CoTiO3 (R-3) by AM05 -> cell volume per atom 10 Å^3/atom [lab value: volume 10.27 Å³/atom (diffraction)]
CsCl-type HfRh by DFT-r2SCAN -> cell volume per atom 17 Å^3/atom [lab value: volume 16.80 Å³/atom (diffraction)]
SrFe2As2 (I4/mmm) by HSE06+D3 -> cell volume per atom 20 Å^3/atom [lab value: volume 19.04 Å³/atom (diffraction)]
trigonal dichromium nitride (P3̄1m, #162) by MS2 -> cell volume per atom 10 Å^3/atom [lab value: volume 9.97 Å³/atom (diffraction)]
hexagonal Ti₂Ga (P6₃/mmc, #194) by MACE-MPA-0 (a learned potential that was trained on PBE), at its own relaxed structure and not DFT's -> cell volume per atom 16 Å^3/atom [lab value: volume 16.15 Å³/atom (diffraction)]
β-selenium tetrachloride by r²SCAN+D4 -> cell volume per atom 27 Å^3/atom [lab value: volume 27.18 Å³/atom (diffraction)]
marcasite-type ruthenium diphosphide (Pnnm, #58) by PBE0 -> cell volume per atom 14 Å^3/atom [lab value: volume 14.42 Å³/atom (diffraction)]
rhombohedral Sn₄As₃ (R3̄m, #166) by BEEF-vdW -> cell volume per atom 27 Å^3/atom [lab value: volume 24.76 Å³/atom (diffraction)]